First-principles data

According to TM, trigonal barium yttrium selenide (BaY2Se3) (space group P-3m1) (C2/m order) has a calculated electronic band gap of 0.00 eV. At the r2SCAN level, Cr2AuSe4 (space group Fd-3m) (spins tetrahedral) shows a calculated electronic band gap of 0.00 eV. At the PBEsol+DMFT level, mawsonite (Cu6Fe2SnS8) (+3% biaxial strain in the (001) plane, other dimensions held) (remark: not the ground state) shows a calculated electronic band gap of 0.00 eV. According to r²SCAN-L, VCrMnGe (space group F-43m) (-2.4% uniaxial strain along [110]) (remark: doubtful) has a calculated electronic band gap of 0.00 eV. In the lab, AgGaSe2 (I-42d) shows a band gap of 1.76 eV (single crystal, 295 K, optical absorption edge). According to HSEsol, AgGaSe2 (space group Cm) has a calculated electronic band gap of 0.00 eV. At the r²SCAN+D3(BJ) level, InSb4Te7 (space group P-3m1) (+0.8% biaxial strain in the (0001) plane) shows a calculated electronic band gap of 0.00 eV. At the SCC-DFTB+LJ (tight binding) level, C26H16O2 (space group P21/c) (at 1 GPa) shows a calculated electronic band gap of 2.44 eV. According to PBEsol, rhombohedral cadmium chromium vanadium oxide (CdCr2VO6) (space group R3) has a calculated electronic band gap of 0.00 eV. According to r2SCAN, hexagonal Sr-Co-Ni compound SrCoNi4 (space group P-6m2) (on the lattice of SrPtNi4) has a calculated electronic band gap of 0.00 eV. At the GW (G₀W₀@r²SCAN) level, a 2D form of NbSe2Cl2 (+2% uniaxial strain in its plane, at right angles to a shortest lattice vector) shows a calculated electronic band gap of 2.98 eV. At the HSE06 level, cubic Ta-Mo-Ni-Al compound TaMoNiAl (space group F-43m) (-0.75% uniaxial strain along [001]) shows a calculated electronic band gap of 0.00 eV. At the r2SCAN level, tetragonal Ag-Ga compound Ag4Ga3 (space group I4mm) shows a calculated electronic band gap of 0.00 eV. At the HSE06 level, Mn6Te5S (space group R3) (-0.8% uniaxial strain along [11-20]) shows a calculated electronic band gap of 1.61 eV. At the DD-r²SCANH level, triclinic C12H14N4O6Hg (space group P-1) shows a calculated electronic band gap of 5.45 eV. At the DD-PBE0 level, triclinic C18H10Cl2 (space group P-1) (at 6 GPa) shows a calculated electronic band gap of 1.72 eV. According to optPBE-vdW, orthorhombic aluminum indium antimonide (AlIn2Sb3) (space group Imm2) has a calculated electronic band gap of 0.00 eV. At the HSE06@PBE level, tetragonal ordered Mo0.5W0.5O3 (space group P4mm) (-1.6% uniaxial strain along [110]) shows a calculated electronic band gap of 1.48 eV. According to HSE06+D3(BJ), monoclinic ordered Cu2Hf0.5Zr0.5Se3 (space group Pm) (+1.6% uniaxial strain along [010], other dimensions held) has a calculated electronic band gap of 1.23 eV. According to HSE06+D3, trigonal ordered Ge0.4Sn0.6S0.4Se1.6 (space group P3m1) (on the lattice of Zr2Sn3S2Se8) has a calculated electronic band gap of 0.80 eV. According to BEEF-vdW, tetragonal Mn-Ag compound Mn2Ag3 (space group I4/mmm) (remark: not the ground state) has a calculated electronic band gap of 0.00 eV. At the r2SCAN level, KLaHf2O6 (space group Amm2) (started as Cm) shows a calculated electronic band gap of 4.08 eV. According to M11, monoclinic Mg2Zn4Se5Te (space group Cm) (+1% biaxial strain in the (100) plane) has a calculated electronic band gap of 6.96 eV. At the HSE06 level, trigonal ZrTa2Se4Te2 (space group P3m1) shows a calculated electronic band gap of 0.00 eV. According to r²SCANh, CsPbBr3 (space group P4/mbm) (-3% uniaxial strain along [100]) has a calculated electronic band gap of 2.68 eV.